{"formula": "BiBr2ClSSe3W2", "sg": "P-1", "case": "As-on-Se substitution (As_Se)", "xc": "r2SCAN+rVV10, against HSE06's band edges", "min(E_T − E_V, E_C − E_T) for the deepest defect level [eV]": 0.14, "acceptor level above the VBM [eV]": 0.14}
{"formula": "Ta2Co2GaSb", "sg": "Pmc21", "case": "(010) surface", "xc": "r2SCAN+rVV10", "surface energy per unit area [J/m²]": 1.78}
{"formula": "Al4B6O15", "sg": "R3", "xc": "r2SCAN meta-GGA", "r2SCAN-calculated ε_inf": 2.59}
{"formula": "ScTe (scandium telluride)", "sg": "P4/nmm", "xc": "DFT (PBEsol)", "bulk modulus B [GPa]": 64}
{"formula": "Tl3NbO4 (thallium niobium oxide)", "sg": "Pmn2_1", "xc": "HSE06 hybrid DFT", "magnetic moment per atom [μ_B/atom]": 0.00}
{"formula": "Sr53Sn27 intermetallic", "sg": "F-43m", "xc": "r2SCAN meta-GGA", "D_calc [g/cc]": 3.76, "decomposition energy ΔE_d (compound minus competing phases) [meV per atom]": 43, "crystal binding energy relative to isolated atoms [eV atom⁻¹]": 3.00, "electronic DOS g(E_F) [per eV per atom]": 0.22}
{"formula": "Ti6NiPd intermetallic", "sg": "F4_132", "xc": "r2SCAN meta-GGA", "shear modulus [GPa]": 43, "Young's modulus of elasticity [GPa]": 116}
{"formula": "Au", "sg": "P4_132", "xc": "r2SCAN meta-GGA", "volume per atom [Å³ per atom]": 18.1, "measured": "Au (Fm-3m): volume 16.88 Å³/atom (293 K, diffraction)"}
{"formula": "K3Cr2V2F13 (potassium chromium vanadium fluoride)", "sg": "I4/mmm", "case": "(001)-oriented surface", "xc": "r2SCAN meta-GGA", "surface energy per unit area [J/m²]": 0.21}
{"formula": "MnN32NbSr24W6", "sg": "P1", "xc": "r2SCANh", "computed band gap in the presence of spin-orbit coupling [eV]": 1.64, "D_calc [g/cc]": 5.32, "decomposition energy ΔE_d (compound minus competing phases) [meV per atom]": 55}
{"formula": "Ir4Cu2Ga9 intermetallic", "sg": "P-4c2", "xc": "r2SCAN meta-GGA", "D_calc [g/cc]": 10.80, "decomposition energy ΔE_d (compound minus competing phases) [meV per atom]": 118, "crystal binding energy relative to isolated atoms [eV atom⁻¹]": 4.42, "electronic DOS g(E_F) [per eV per atom]": 0.25}
{"formula": "Ca2AgCd3As4 (calcium silver cadmium arsenide)", "sg": "P-6m2", "xc": "r2SCAN meta-GGA", "ΔE_f [eV atom⁻¹]": -0.60}
{"formula": "Ga2AlSe2S2", "sg": "R-3m", "xc": "r2SCAN+rVV10", "D_calc [g/cc]": 4.18, "decomposition energy ΔE_d (compound minus competing phases) [meV per atom]": 38, "crystal binding energy relative to isolated atoms [eV atom⁻¹]": 3.91}
{"formula": "Ca3Pb4S7 (calcium lead sulfide)", "sg": "C2/m", "xc": "HSE06 hybrid DFT", "computed bandgap energy [eV]": 2.23}
{"formula": "ZnVReO7", "sg": "P-3", "xc": "r2SCAN+rVV10", "D_calc [g/cc]": 5.56, "crystal binding energy relative to isolated atoms [eV atom⁻¹]": 5.46}
{"formula": "SrMnO3", "sg": "Pnma", "xc": "r2SCAN+rVV10", "maximum atomic magnetic moment μ_max [μ_B]": 2.38, "μ_0M_s [T]": 0.00, "energy by which FM order is favored over the best competing order [meV per magnetic atom]": -150, "measured": "SrMnO3 (cubic, Pm-3m): ordered moment 2.6 μB (for Mn, 77 K)"}
{"formula": "Ag2HgS2SnTe2", "sg": "C2", "xc": "HSE06 with spin-orbit coupling where it matters, averaged at 300 K, over all directions", "direction-averaged hole mass from HSE06 [m_e]": 0.51}
{"formula": "KAuIn2S4 (potassium gold indium sulfide)", "sg": "P-3m1", "case": "(01-11)-oriented surface", "xc": "r2SCAN+rVV10", "surface energy per unit area [J/m²]": 0.44}
{"formula": "Er3ZnN", "sg": "Pnma", "case": "neutral N vacancy", "xc": "r2SCAN meta-GGA", "remark": "4f moments left out", "net magnetic moment of the vacancy supercell relative to the pristine supercell [μ_B]": 0.00}
{"formula": "NiIr2 intermetallic", "sg": "Immm", "xc": "r2SCAN meta-GGA", "volume per atom [Å³ per atom]": 13.0}
{"formula": "MgNiAl2 intermetallic", "sg": "P4/mmm", "case": "(102)-oriented surface, ISPIN = 1", "xc": "r2SCAN meta-GGA", "surface energy per unit area [J/m²]": 1.10}
{"formula": "B3CSc2(20-21) slab", "sg": "P6/mmm", "xc": "r2SCAN meta-GGA", "surface energy per unit area [J/m²]": 2.36}
{"formula": "ordered In0.5Ga1.5O3", "sg": "Cm", "xc": "HSE06 hybrid DFT", "computed E_g^dir [eV]": 3.74, "computed band gap in the presence of spin-orbit coupling [eV]": 3.67, "measured": "In0.5Ga1.5O3 (alloy): band gap 4.55 eV (PLD film); In0.5Ga1.5O3 (alloy, monoclinic beta-Ga2O3 type (dominant), C2/m): band gap 4.55 eV (film)"}
{"formula": "GeNa3Te3", "sg": "P2_1/c", "xc": "HSE06 hybrid DFT", "computed bandgap energy [eV]": 2.06}